compound & space group & system & theory & remark & result & lab value \\
\hline
L12 TiPd3 & Pm-3m & +2% biaxial strain parallel to (001) & SevenNet-l3i5 (machine-learned potential) & - & atomic volume 15.4 Å³/atom & unstrained TiPd3 (Pm-3m): volume = 13.94 Å³/atom (diffraction) \\
ordered Mg0.5Zn0.5Se & P-4m2 & under 6 GPa pressure & r²SCAN & - & atomic volume 22.4 Å³/atom & - \\
Zr2NbNi2 & Immm & - & optPBE-vdW & - & near-Fermi-level density of states (DOS, window half-width ≈ 0.2 eV) 1.269 states/eV per atom & - \\
Hg2ZnSe3 & P3m1 & under 8 GPa pressure & HSEsol & - & calculated E_gap 0.53 eV & - \\
Zr2Ti3WC6 & P4/mmm & - & PET-MAD-S 1.6 (machine-learned potential) & - & E_form -0.81 eV atom⁻¹ & - \\
Cu2ZnSnSe2S2 & Cmm2 & - & HSE & doubtful & calculated E_gap 0.73 eV & - \\
BeZn2SeTe2 & P63mc & - & MACE-MPA-0 (machine-learned potential) & - & elastic stiffness c44 19.34 GPa; Hill-averaged Poisson ratio 0.303; aggregate compressional wave velocity VP 4.106 km s⁻¹; vt (polycrystal) 2.184 km s⁻¹; elastic Debye temperature θD 247.0 K & - \\
NbV2Al3 & C2/m & - & r2SCAN+SOC & - & near-Fermi-level density of states (DOS, window half-width ≈ 0.4 eV) 0.616 states/eV per atom; mixing energy relative to VAl and NbAl in the Cmmm structure 5.163 meV per atom & - \\
MgCN2 & R-3m & +2.25% biaxial strain in the (0001) plane & r²SCAN & - & atomic volume 11.2 Å³/atom & - \\
Sr2Ni4Si3Ge & Amm2 & - & r²SCAN & - & E_form -0.56 eV atom⁻¹ & - \\
Li2InAlSeS3 & P1 & -1.6% biaxial strain parallel to (001) & HSE & - & atomic volume 21.8 Å³/atom & - \\
Nb2AuC & R-3m & - & GAM & without LO-TO splitting & highest optical phonon frequency at Γ 625 cm⁻¹ & - \\
Co2Al2Si & P-3m1 & +1% axial strain in the [0001] direction & vdW-DF3-opt2 & - & near-Fermi-level density of states (DOS, window half-width ≈ 0.2 eV) 0.600 states/eV per atom; E_strain 0.754 meV per atom; σ (uniaxial, tension positive) 2.471 GPa & - \\
CaZr2Ru2 & I4/mmm & - & PET-OMat-S (machine-learned potential) & - & elastic stiffness c44 22.88 GPa; Hill-averaged Poisson ratio 0.366; aggregate compressional wave velocity VP 4.639 km s⁻¹; vt (polycrystal) 2.133 km s⁻¹; elastic Debye temperature θD 254.2 K & - \\
CdS & P42/mnm & - & r2SCAN+D4 & - & calculated E_gap 1.76 eV & CdS (P63mc): band gap = 2.4 eV (bulk) \\
InGa3PAs3 & Pmm2 & - & r²SCAN & - & volumetric mass density 5.136 g/cm3; mean nearest-neighbour (NN) spacing 2.455 Å; unit-cell edge length a 4.035 Å; unit-cell edge length b 4.036 Å; c-axis lattice parameter 11.51 Å; As-site bond length averaged over the 4 nearest neighbours 2.504 Å & - \\
BaV2PdO8 & P-3 & - & GGA-PBEsol & - & me* 2.74 m_0 & - \\
ordered Mg0.5Zn0.5Te & R3m & +0.75% biaxial strain parallel to (0001) & r²SCAN & - & unit-cell edge length a 4.469 Å; c-axis lattice parameter 21.79 Å; volumetric mass density 4.558 g/cm3; mean nearest-neighbour (NN) spacing 2.695 Å; d_min(Zn–first shell) 2.655 Å; longest Zn–neighbour distance in the first coordination sphere 2.709 Å & - \\
InGa2AlP4 & P-42m & - & GGA-PBEsol & - & calculated Eg^dir 1.367 eV & - \\
Na3Ba2CaP2Sb & Amm2 & - & r²SCAN & without LO-TO splitting & highest optical phonon frequency at Γ 221 cm⁻¹ & - \\
KNaRb2Se2 & P4mm & - & TASK & - & me* 0.40 m_0 & - \\
BaBiO2I & Cmcm & - & DD-r2SCANH & - & calculated E_gap 4.88 eV & - \\
CaPdP & P63/mmc & - & PET-OMat-S (machine-learned potential) & - & elastic stiffness c44 27.26 GPa; Hill-averaged Poisson ratio 0.341; aggregate compressional wave velocity VP 4.858 km s⁻¹; vt (polycrystal) 2.389 km s⁻¹; elastic Debye temperature θD 292.5 K & - \\
Ti3NbCN3 & P4/mmm & - & GGA-PBEsol & - & atomic volume 9.8 Å³/atom & - \\